Simulation summary

ZrBrCl₂ (Pmmn, No. 59) was studied in HSE, where its calculated electronic band gap equals 1.03 eV. LiMo2S4F (R-3m) was studied in r²SCAN, where its magnetic moment per atom equals 0.00 μB per atom. ScTiN2 (Fd-3m) was studied in r²SCAN, where its magnetic moment per atom equals 0.00 μB per atom. Bi₅Ni₅Th₆Sb₃ (R3m, No. 160) was studied in r²SCAN, where its magnetic moment per atom equals 0.00 μB per atom. WInO₃F₃ (R3, No. 146) was studied in G0W0 with the Bethe-Salpeter equation (from r2SCAN) (remark: estimated for the indirect exciton, with the direct one at 4.53 eV), where its calculated optical energy gap from BSE on top of G0W0 equals 4.25 eV. Within PET-OMat, Al₄Pt₄Ce (P4/nmm, No. 129) (temperature: 1600) is found to have an average linear CTE (300–1600 K, MD with a universal MLIP) of 16.6 ppm/°C and a thermal expansion anisotropy (max − min over the cell axes) from 300 K to 1600 K in MD with a universal interatomic potential of 23.4 ppm/°C. LiNa₅Si₂O₇ (P1, No. 1) was studied in HSE, where its calculated electronic band gap equals 5.04 eV. Within HSE, Mg₃Li₆Si₂ (Pmm2, No. 25) is found to have a ΔEf of -0.16 eV per atom. Within r²SCAN, Ta5NiGe2 (I4/mcm) is found to have a crystal density of 14.34 g/cm³, a decomposition energy (negative if stable) of -27 meV/atom, a crystal binding energy relative to isolated atoms of 6.91 eV per atom and a density of states at the Fermi level of 0.42 per eV per atom. BaGe2 (Cmmm) was studied in r²SCAN, where its atomic volume equals 28.4 Å3/atom. When BaGe2 (I41/amd) is measured, the volume is 27.93 Å³/atom (diffraction). Cr₂MgO₄ (Fd3̄m, No. 227) was studied in r2SCAN+U, where its magnetic moment per atom equals 0.00 μB per atom. Within r²SCAN, Ga₃CuGd (I4mm, No. 107) is found to have a calculated electronic band gap of 0.00 eV. ScNaSi₂O₆ pyroxene was studied in PET-OMAD, Reuss's bound at 300 K (on a structure that the potential relaxed and DFT didn't), where its Reuss bulk modulus at 300 K from a machine-learning interatomic potential equals 98 GPa. Within r²SCAN, Ir₂YP₂ (P3₁21, No. 152) is found to have a crystal density of 9.96 g/cm³, a decomposition energy (negative if stable) of 68 meV/atom, a crystal binding energy relative to isolated atoms of 6.05 eV per atom and a density of states at the Fermi level of 0.66 per eV per atom. Within GGA-PBE, Nb₃S₅ (P1, No. 1) is found to have a magnetic moment per atom of 0.00 μB per atom. Within r²SCAN, ZrSCl (I4̄m2, No. 119) is found to have a crystal density of 3.65 g/cm³, a decomposition energy (negative if stable) of 79 meV/atom and a crystal binding energy relative to isolated atoms of 5.18 eV per atom. Within r2SCAN+U, Cs2CrI2Cl4 (I4/mmm) is found to have a magnetic moment per atom of 0.23 μB per atom. Within r2SCAN+D4, C5H2NBrCl4 (P1) is found to have a calculated smallest valence-to-conduction band separation at the same k-point of 3.27 eV. Ti2MnFe (Fm-3m) was studied in r²SCAN (remark: the magnetic order is undecided), where its maximum magnetic moment on an individual atom equals 2.65 μB, its saturation magnetisation μ_0M_s equals 0.40 T, its modulus of the electron spin polarization P(EF) equals 46 % and its energy of the lowest non-ferromagnetic order relative to the ferromagnetic state equals -0.8 meV per magnetic atom. Within GGA-PBE, Ba2PbGeO6 (Fm-3m) (no spin) is found to have a G of 75 GPa and a tensile modulus of 184 GPa. Li₄NCl (R3̄m, No. 166) was studied in DD-r2SCANH, where its calculated electronic band gap equals 3.94 eV. Within r²SCAN, GdRhSnH2 (P63/mmc) is found to have an atomic volume of 14.6 Å3/atom. Within r²SCAN, VFeCoO₄ (Cm, No. 8) (remark: the magnetic order is undecided) is found to have a maximum magnetic moment on an individual atom of 3.71 μB, a saturation magnetisation μ_0M_s of 0.00 T and an energy of the lowest non-ferromagnetic order relative to the ferromagnetic state of -156 meV per magnetic atom. Within r2SCAN linear response, CrFe₃O₆ (Pc, No. 7) (transition: Néel) is found to have a linear-response MFA antiferromagnetic transition temperature T_N of 1074 K, a Curie-Weiss temperature from linear response of -1063 K, a magnon band width W_mag (linear-response method) of 132 meV and a spin-wave velocity vsw from linear-response theory of 35.0 km s⁻¹.